ordered RuGe₀.₂₅Si₀.₇₅ (R3) was studied in PET-OMat-S (machine-learned potential), where its VRH shear modulus G equals 83.13 GPa, its Young's modulus (Voigt–Reuss–Hill average) equals 217.2 GPa, its elastic stiffness coefficient c11 equals 321.0 GPa, its elastic stiffness coefficient c12 equals 132.7 GPa, its elastic stiffness coefficient c13 equals 109.7 GPa and its elastic stiffness coefficient c33 equals 334.4 GPa.
LaScO₃ (lanthanum scandium oxide) (P3m1) was studied in GW (G₀W₀@PBE), where its calculated VBM–CBM gap equals 5.4 eV. Experiment gives LaScO3 (Pnma) a band gap of 6.0 eV (onset of optical conductivity).
Within PBE+D3(BJ), Al₃B₅N₈ (P3m1) is found to have a V/N of 10 Å³ per atom.
wurtzite boron nitride (-1% axial strain in the [11̄00] direction) was studied in DFT-LDA, where its calculated minimum direct band gap equals 8.268 eV. Measurements on BN (hexagonal (layered), P63/mmc) find a smallest direct gap of 6.42 eV (film, 300 K, photocurrent excitation spectroscopy).
Within GGA-PBE, Hg₃O₅Si (P4/nmm) (fixed Cd₃SiO₅ cell) is found to have a mean nearest-neighbour (NN) spacing of 1.914 angstrom and a mean distance between the Hg site and its first-shell neighbors of 2.378 angstrom.
ordered Ge₂.₅Si₀.₅C (R3m) (-1% (0001) biaxial strain) was studied in AM05, where its V/N equals 17 Å³ per atom.
Within GGA-PBEsol, NiSi₂ (nickel disilicide) (I4/mcm) (+0.8% (001) biaxial strain) is found to have a length of lattice vector a of 5.552 angstrom, a cell length c of 4.822 angstrom, a mass per unit volume of 5.133 g/cm3, a mean nearest-neighbour (NN) spacing of 2.418 angstrom, a shortest bond length from Ni to its first coordination sphere of 2.411 angstrom and a longest center-to-vertex distance in the Ni coordination polyhedron of 2.421 angstrom. Measurements on unstrained NiSi2 (cubic, Fm-3m) find a density of 4.83 g/cm³ (298 K).
Within r²SCAN, C₂SiTi (R3m) (under biaxial strain of +2% in the (0001) plane, other dimensions fixed) (remark: doubtful) is found to have an average electron effective mass of 0.71 mₑ.
Within GGA-PBEsol, CdCoMg₂O₄ (Pm) is found to have a maximum local spin moment of 2.509 μ_B.
Within LDA+U, β-H₂NiO₂ is found to have a V/N of 7 Å³ per atom. Experiment gives H2NiO2 (P-3m1) a volume of 7.80 Å³/atom (293 K, diffraction).
CdMg₄O₆Zn (Pm) was studied in mBJ, where its reciprocal of the direction-averaged inverse hole effective mass equals 1.764 mₑ.
GdN₂Y (P6̄m2) (P = 15 GPa) was studied in AM05+U, where its magnetic moment equals 1.8 μB per atom.
Within r2SCAN+D3(BJ), C₂SiZr (P6₃mc) is found to have an average electron effective mass of 0.50 mₑ.
Se (elemental selenium) (C2/m) (P = 0.5 GPa) was studied in TPSS (remark: doubtful), where its density of states within about 0.2 eV of the Fermi energy equals 0.144 states/eV per atom.
Pb8S7Se (P2/m) (+0.75% biaxial strain in the (001) plane) was studied in r²SCAN, where its length of lattice vector a equals 7.405 angstrom, its b-axis lattice constant equals 4.275 angstrom, its cell length c equals 13.97 angstrom, its mass per unit volume equals 7.481 g/cm3, its mean nearest-neighbour (NN) spacing equals 2.997 angstrom and its shortest bond length from S to its first coordination sphere equals 2.985 angstrom.
Cd₂CuO₃ (Immm) (under biaxial strain of +1% in the (100) plane, other dimensions fixed) was studied in GGA-PBEsol, where its calculated VBM–CBM gap equals 0.0 eV.